ZrGa$_{7}$ (Fm$\bar{3}$m); HSEsol; average volume per atom: 17 A^3/atom
Ca4PBiBrCl (P2/m); DFT (LDA); heat of formation: -1.6 eV per atom
Sc$_{3}$Zn$_{2}$Ga (P$\bar{3}$m1); hybrid DFT (HSE06); heat of formation: -0.5 eV per atom
GaAl$_{2}$N$_{3}$ (Imm2); DFT (PBEsol); lowest optical phonon frequency at Γ (imaginary shown as negative): 211.2 cm^-1; isotropic average of the lattice thermal conductivity tensor at 300 K: 105.2 W/m-K; direction-averaged lattice contribution to the thermal conductivity at 300 K with every element isotopically pure: 110.0 W/m-K
In$_{4}$Al$_{2}$As$_{3}$Bi$_{3}$ (P3m1), at the lattice parameters of In$_{4}$Al$_{2}$As$_{3}$Sb$_{3}$; vdW-DF3-opt2; computed E$_{g}$: 0.0 eV
L21 TaFe$_{2}$Al, +0.8% isotropic strain within the (110) plane; DFT (r2SCAN); mass per unit volume: 10.40 g/cm³; mean nearest-neighbor separation: 2.539 Å; shortest center-to-vertex distance in the Ta coordination polyhedron: 2.540 Å; longest Ta bond length in the first coordination shell: 2.560 Å; strain perpendicular to the (110) plane: -0.462 %
AgZn2AlSO3 (Cm); DFT (LDA); directionally averaged hole effective mass (harmonic mean): 2.335 m_0; alloy formation enthalpy from the I$\bar{4}$2m parent compounds AgZn$_{2}$AlS$_{4}$ and AgZn$_{2}$AlO$_{4}$: 31.44 meV atom⁻¹
MoFe3Si2 (P4/mmm), -0.8% uniaxial strain along [001]; MACE-MPA-0 (machine-learned potential); lowest optical phonon frequency at Γ (imaginary shown as negative): 99.63 cm^-1
Zr$_{4}$SnPN$_{2}$ (P$\bar{6}$m2); DFT (PBEsol); computed E$_{g}$: 0.0 eV
ZnLa$_{3}$O (Pm$\bar{3}$m), at the lattice parameters of MgLa$_{3}$O; HSE12s; lowest optical phonon frequency at Γ (imaginary shown as negative): 68.15 cm^-1
B$_{5}$N$_{4}$P (I$\bar{4}$); TASK (remark: doubtful); effective mass of electrons: 0.35 m_0
Ir3InAl2 (P4/mmm); DFT (PBEsol); C33: 308.7 GPa; C44: 100.9 GPa; direction-averaged ω$_{p}$: 5.441 eV; ω$_{p}$ (basal plane): 5.346 eV; ħω_p,c: 5.627 eV; orientation-averaged ρλ product: 13.59 10⁻¹⁶ Ω m²
ordered Ta$_{0.5}$Nb$_{0.5}$VC (P3m1); DFT (LDA) (remark: doubtful: it includes the strain energy of another functional's geometry); heat of formation: -0.5 eV per atom
CuAg2Al (I4/mmm); hybrid DFT (HSE06) (remark: doubtful: it relaxed to a cell whose proportions differ from the given one's by over 8%); elastic-constant Debye temperature T$_{D}$: 243.2 K
Lu$_{2}$PdAg (P4/mmm); hybrid DFT (HSE06) (remark: without LO-TO splitting); highest-frequency Γ mode without LO–TO splitting: 125 cm^-1
Ba2CaSnSe3S (Pm); DFT (PBEsol); lowest optical phonon frequency at Γ (imaginary shown as negative): 45.48 cm^-1
SnHg$_{2}$ZnTe$_{4}$ (P$\bar{4}$m2); hybrid DFT (HSE06) (remark: without LO-TO splitting); highest-frequency Γ mode without LO–TO splitting: 170 cm^-1
ordered ZnZr$_{0.5}$Ti$_{0.5}$N$_{2}$ (P2/m); DFT (r2SCAN); maximum phonon frequency at Γ (simulation cell): 679.6 cm^-1
InAl$_{2}$As$_{3}$ (I$\bar{4}$m2); TPSS; computed minimum direct band gap: 1.127 eV
Fe$_{4}$Pd$_{3}$Pt (C222); DFT (PBEsol); alloy formation enthalpy from the I41/amd parent compounds FePt and FePd: -8.794 meV atom⁻¹; Poisson's ratio (Voigt–Reuss–Hill average): 0.341; longitudinal wave speed c$_{L}$ in a polycrystal: 5.101 km s⁻¹; transverse elastic wave velocity in the polycrystal: 2.509 km s⁻¹; elastic-constant Debye temperature T$_{D}$: 354.1 K
Sr$_{4}$ZnIn (P4/mmm), -2.4% uniaxial deformation along [001]; DFT (r2SCAN); density of states within about 0.2 eV of the Fermi energy: 0.737 states/eV per atom; E$_{strain}$: 1.763 meV atom⁻¹; longitudinal stress in uniaxial tension (+) or compression (−): -0.649 GPa
Ba$_{2}$SnTe$_{3}$ (C2/m); MACE-MPA-0 (machine-learned potential); average volume per atom: 40 A^3/atom
HfSi2 (P6422); optB88-vdW; average volume per atom: 16 A^3/atom [experimental value: HfSi2 (Cmcm): volume = 16.23 Å³/atom (diffraction)]
Zr$_{3}$VIn$_{2}$C$_{2}$ (P3m1); r²SCAN+SOC; average volume per atom: 17 A^3/atom